Calculated properties

Q: What does r2SCAN give for GaSbZr (space group Cmcm, orthorhombic)?
A: The net moment is 0.0 μB per atom.

Task: estimate the HSE06+D3 result for In$_2$S$_3$TeZn (space group P2/m, monoclinic).
Answer: net moment 0.0 μB per atom

Q: What does r2SCAN give for LiO$_4$Rb$_2$V (space group Cmc2$_1$, orthorhombic)?
A: The density is 3.61 g/cm³, the energy above competing phases is -21 meV/atom and the cohesive energy is 4.83 eV/atom.

Q: What does VASP (PBEsol with hybrid band edges) give for lithium-doped ZnTe containing 30 mol% MgTe, with a dopant concentration of 10^18.3 cm⁻³, after growth in 10^0 bar of hydrogen at 1000 °C and anion share 0.75 followed by annealing at 450 °C?
A: The acceptor level is 0.0935 eV and the supersaturation is -0.584 eV.

Q: What does RPBE give for PdSn$_2$(111) surface (space group Fm$\bar{3}$m, cubic)?
A: The adsorption energy of C by RPBE is 4.48 eV, the adsorption energy of CH3 by RPBE is 0.85 eV and the adsorption energy of C less that of CH3 by RPBE is 3.63 eV.

Q: What does HSE06 give for bromargyrite (silver monobromide)?
A: The computed least direct gap is 3.77 eV and the computed band gap with spin-orbit coupling is 1.92 eV.
When it is measured, the band gap is 2.68 eV. When AgBr (phase not stated) is measured, the smallest direct gap is 4.44 eV (4.2 K, exciton peak plus binding energy, optical absorption).

Task: estimate the r2SCAN+rVV10 result for the (12-1) surface of YBiO4 (space group C2/c).
Answer: ionization potential 6.2 eV

Q: What does VASP (PBE+U) give for Ag(100)|MgO|MnO at +1.5% strain?
A: The work function is 2.89 eV, the ordering energy is 41.3 meV, the film's stress is -1.11 N/m and the work of separation is 0.410 J/m².

Task: estimate the HSE06 result for CuIn$_5$Se$_8$ (space group P$\bar{4}$2m, tetragonal).
Answer: computed least direct gap 1.13 eV
As measured, CuIn5Se8 (P-42m) has a band gap of 1.32 eV (film).

Q: What does r2SCAN give for Pd$_5$Sr(10$\bar{1}$0) surface (space group P6/mmm, hexagonal)?
A: The surface energy is 1.4 J/m².

Q: What does PBE give for thorium tetraboride(100) surface (space group P4/mbm, tetragonal)?
A: The work function is 3.4 eV.

Task: estimate the B3LYP-D3(BJ) result for SiH$_2$Cl$_2$ (temp. 160°C).
Answer: saddle energy on oxide 0.45 eV and reaction energy on oxide -0.41 eV

Task: estimate the HSE06 result for Cl$_3$Na$_7$O$_2$ (space group Immm, orthorhombic).
Answer: computed least direct gap 3.43 eV

Task: estimate the r2SCAN+rVV10 result for CsCl-type thallium monobromide(100) surface (space group Pm$\bar{3}$m, cubic).
Answer: surface energy 0.3 J/m²

Task: estimate the r2SCAN+rVV10 result for zirconium(IV) bromide (space group Pca2$_1$, orthorhombic).
Answer: density 4.26 g/cm³, energy above competing phases -175 meV/atom and cohesive energy 3.96 eV/atom
When ZrBr4 (Pa-3) is measured, the cohesive energy is 3.75 eV per atom (heats of formation). When ZrBr4 (phase not stated) is measured, the density is 3.98 g/cm³ (cubic).

Q: What does r2SCAN give for CNScZr (space group P4/nmm, tetragonal)?
A: The volume is 12 Å³ per atom.